Computed values

| Crystal | Symmetry | experimental value | Method | Result |
|---|---|---|---|---|
| perovskite CaSnO3 | - | bulk modulus = 167.2 GPa (powder, ultrasonic interferometry) | GGA-PBEsol | bulk modulus B 156 GPa |
| B11 TiAg | P4/nmm | TiAg (P4/mmm): volume = 17.17 Å³/atom (diffraction) | HSE06+D3 | cell volume per atom 16.2 A^3/atom |